Q: What does SevenNet-l3i5 (machine-learned potential) give for tetragonal CoGa₃ in P4₂/mnm, No. 136 (-2% strain applied along the [100] axis)?
A: The energy relative to the unstrained cell is 1.653 meV/atom and the uniaxial stress, positive in tension is -1.618 GPa.

Task: estimate the CHGNet 0.3.0 (machine-learned potential) result for AlB2-type titanium diboride in P6/mmm, No. 191 (at a pressure of 12 GPa).
Answer: lowest optical phonon at the zone centre (negative if imaginary) 190.1 cm⁻¹

Q: What does DFT (PBE) give for an ultrathin sheet of germanium monosulfide?
A: The electron effective mass is 0.33 electron masses.

Q: What does rVV10 give for trigonal STeTi in P3m1, No. 156?
A: The density is 4.832 g/cm³, the mean distance to the nearest neighbour is 2.594 Å, the lattice constant a is 3.613 Å, the lattice constant c is 25.23 Å and the mean distance from the Ti site to its first shell of neighbours is 2.561 Å.

Q: What does r2SCAN meta-GGA give for hexagonal Mn₃O₈ScZn in P6₃mc, No. 186?
A: The largest spin moment on one atom is 3.260 μB.

Q: What does PBE+D2 give for trigonal tellurium?
A: The volume is 32.3 Å³ per atom.
As measured, it has a volume of 33.77 Å³/atom (diffraction).

Q: What does r2SCAN meta-GGA give for rhombohedral BInSb₂ in R3m, No. 160?
A: The formation energy is 0.36 eV per atom.

Task: estimate the LDA+U result for NiWO4 in P2/c (remark: not the ground state).
Answer: largest spin moment on one atom 1.775 μB
As measured, it has an ordered moment of 2.25 μB (for Ni, by neutron diffraction, on a single crystal).

Task: estimate the TPSS result for rhombohedral CHfOTi in R3m, No. 160 (at the lattice parameters of TiHfCN).
Answer: density of states within about 0.2 eV of the Fermi level 0.337 states/eV per atom and mean Fermi velocity 5.676 10⁵ m/s

Task: estimate the r2SCAN meta-GGA result for trigonal As₃In₆PSb₂ in P3m1, No. 156.
Answer: formation energy -0.11 eV per atom

Task: estimate the PET-OMat-S+D3(BJ) (machine-learned potential) result for rhombohedral CsPt₂Te₃ in R3̄m, No. 166.
Answer: bulk modulus 24 GPa

Q: What does MACE-MPA-0+D3(BJ) (machine-learned potential) give for orthorhombic NbO₆Pb₂Sc in Pmm2, No. 25?
A: The formation energy is -2.45 eV per atom.

Task: estimate the MACE-MPA-0 (machine-learned potential) result for tetragonal Hf₂NiV in P4/mmm, No. 123.
Answer: elastic constant C44 44.60 GPa, Poisson's ratio (Hill average) 0.314, longitudinal speed of sound in a polycrystal 3.987 km/s, transverse speed of sound in a polycrystal 2.077 km/s and elastic Debye temperature 268.9 K

Task: estimate the WC result for Heusler Co₂GeZn (at the lattice parameters of FeCo₂Ge).
Answer: density of states within about 0.2 eV of the Fermi level 0.655 states/eV per atom, mean Fermi velocity 2.584 10⁵ m/s and largest spin moment on one atom 0.000 μB

Task: estimate the WC result for MgCdTe2 in I-42d.
Answer: volume 34.2 Å³ per atom

Q: What does r2SCAN meta-GGA give for a sheet of ReSeTe?
A: The density of states within about 0.2 eV of the Fermi level is 0.665 states/eV per atom.

Task: estimate the DFT (PBEsol) result for orthorhombic sodium metasilicate in Cmc2₁, No. 36.
Answer: lattice constant a 10.55 Å, lattice constant b 6.098 Å, lattice constant c 4.819 Å, density 2.616 g/cm³, mean distance to the nearest neighbour 1.851 Å and shortest distance from Si to its first shell of neighbours 1.612 Å
When Na2SiO3 (Cmc21) is measured, a = 10.43, b = 6.02, c = 4.81 Å (diffraction, on the paper's own axes) and the density is 2.61 g/cm³ (298 K).

Q: What does DFT (PBE) give for ZnWO4 in P2/c (+2% uniaxial strain along [010]) (remark: doubtful: the differences between the cells may be largely numerical noise or rounding)?
A: The electron effective mass is 1.18 electron masses.

Q: What does CHGNet 0.3.0+D3(BJ) (machine-learned potential) give for Mg3SeTe2 in P3m1?
A: The volume is 30.3 Å³ per atom.

Task: estimate the r2SCAN meta-GGA result for tetragonal HfO₉Pb₃Ti₂ in P4/mmm, No. 123.
Answer: volume 12.7 Å³ per atom

Q: What does DFT (PBE) give for orthorhombic nickel diphosphide in Pnnm, No. 58?
A: The volume is 13.9 Å³ per atom.
Experiment gives NiP2 (C2/c) a volume of 14.59 Å³/atom (diffraction).

Task: estimate the PET-OMat-S (machine-learned potential) result for Ba4HfZrTi2O12 in Amm2 (+1% biaxial strain in the (100) plane).
Answer: volume 14.5 Å³ per atom

Q: What does DFT-LDA give for monoclinic Cs₂F₄I₂Pd in C2/m, No. 12 (+1% strain applied along the [010] axis)?
A: The computed smallest direct gap is 0.625 eV.

Q: What does SevenNet-l3i5 (machine-learned potential) give for trigonal tin nitride in P31c, No. 159 (+1.2% strain applied along the [11̄00] axis)?
A: The volume is 17.6 Å³ per atom.

Task: estimate the RPBE result for rhombohedral AlBi₂FeO₆ in R3, No. 146.
Answer: largest spin moment on one atom 4.023 μB

Task: estimate the DFT (PBEsol) result for tetragonal HfSe₈TiZr₂ in P4̄2m, No. 111.
Answer: density 6.368 g/cm³, mean distance to the nearest neighbour 2.574 Å, lattice constant a 6.513 Å, lattice constant c 6.397 Å and mean distance from the Se site to its first shell of neighbours 2.635 Å

Q: What does DFT-LDA give for an ultrathin sheet of ClLiO₄?
A: The electron affinity is 1.98 eV.

Q: What does DFT (PBEsol) give for orthorhombic PtSiTi in Pnma, No. 62 ((010) plane strained biaxially by -2%)?
A: The volume is 14.2 Å³ per atom.

Task: estimate the PBE+U+D3(BJ) result for rhombohedral AgAu₃O₂ in R3̄m, No. 166.
Answer: lowest optical phonon at the zone centre (negative if imaginary) 57.11 cm⁻¹

Q: What does DFT (PBE) give for monoclinic InP₆Sc₃Y₂ in Cm, No. 8?
A: The mean distance from the P site to its 6 nearest neighbours is 2.744 Å.

Task: estimate the DFT (PBE) result for orthorhombic NbSi₆Ta₂ in C222, No. 21 (+1.2% strain applied along the [010] axis).
Answer: density of states within about 0.2 eV of the Fermi level 0.338 states/eV per atom, energy relative to the unstrained cell 2.112 meV/atom and uniaxial stress, positive in tension 3.776 GPa

Q: What does rigid-ion Morse (force field) give for cubic perovskite barium zirconate ((001)-plane biaxial strain: +3%, cell clamped out of plane)?
A: The energy relative to the unstrained cell is 33.59 meV/atom and the mean in-plane stress, positive in tension is 11.07 GPa.